Calculated properties

SCAN0 run on ordered Si0.5Sn0.5 (No. 216), +1.5% biaxial strain in the (111) plane, other dimensions held finished: theoretical band gap = 1.60 eV
PBEsol run on InGaAl2BP5 (Cm) finished: theoretical band gap = 0.52 eV
DD-r2SCANH run on MgRbAs (No. 129), on the lattice of RbMgSb finished: theoretical band gap = 1.51 eV
OFR2 run on EuSe2 (No. 129) finished: theoretical band gap = 0.00 eV
HSE06 run on CoGe2 (C2/m), +3% biaxial strain in the (001) plane finished: theoretical band gap = 0.00 eV [lab value: unstrained CoGe2 (phase not stated): band gap 0 eV (metallic, no gap)]
PBE0@PBE run on B2S3 (No. 152) finished: theoretical band gap = 3.79 eV [lab value: B2S3 (phase not stated): band gap 3.7 eV]
HSE06 run on Ga3PAsSb (P3m1), P3m1 order with 25% unlike pairs finished: theoretical band gap = 0.31 eV
PBEsol run on ZrCdF6 (No. 163), -0.5% biaxial strain in the (0001) plane finished: theoretical band gap = 5.83 eV
HSEsol run on YBO3 (No. 167) finished: theoretical band gap = 6.91 eV
r2SCAN run on InGaS3 (P61), -1% biaxial strain in the (0001) plane finished: theoretical band gap = 2.65 eV [lab value: unstrained InGaS3 (P61): band gap 2.73 eV (imaging spectroscopic ellipsometry)]
MGGAC run on NiPdSrSi5 (No. 44), on the lattice of SrPdNiGa5 finished: theoretical band gap = 0.00 eV
r2SCAN run on WVTa4 (No. 12), +0.75% shear strain between [010] and [001] finished: theoretical band gap = 0.00 eV
HSE12s run on Ga2In (No. 139), +1% biaxial strain in the (001) plane finished: theoretical band gap = 0.00 eV
evGW0@PBEsol run on monoclinic Y2O3 (No. 12) finished: theoretical band gap = 5.95 eV [lab value: Y2O3 (Ia-3): band gap 5.6 eV (approximate value)]
r2SCAN+D4+SOC run on Cu2Te (No. 63), -1% biaxial strain in the (010) plane finished: theoretical band gap = 0.00 eV [lab value: unstrained Cu2Te (phase not stated): optical gap 1.04 eV (approximate value, optical)]
TASK run on rock-salt ZnO (No. 225), +1.5% uniaxial strain along [001], other dimensions held finished: theoretical band gap = 2.27 eV [lab value: unstrained ZnO (wurtzite, P63mc): band gap 3.37 eV]
HSE06+D3(BJ) run on Pt2TiSe3Te3 (No. 157) finished: theoretical band gap = 0.42 eV
N12 run on ordered Ge0.8Sn0.2S0.2Te0.4Se0.4 (No. 12) finished: theoretical band gap = 0.23 eV
HSE06 run on Ta3Co5 (Cmmm), at 16 GPa finished: theoretical band gap = 0.00 eV
PBEsol+DMFT run on Co5Rh (No. 189) finished: theoretical band gap = 0.00 eV
optB88-vdW run on Sb2STe2 (No. 8) finished: theoretical band gap = 0.47 eV
HSE06 run on Rh2Pt2Cu3 (C2/m), on the lattice of Co2Pt2Cu3 finished: theoretical band gap = 0.00 eV
r2SCAN run on In3Ga2As2Sb3 (R3m) finished: theoretical band gap = 0.00 eV
HSE06 run on ZrBi2Ag2O4Se2 (No. 139), +1.5% biaxial strain in the (001) plane finished: theoretical band gap = 1.26 eV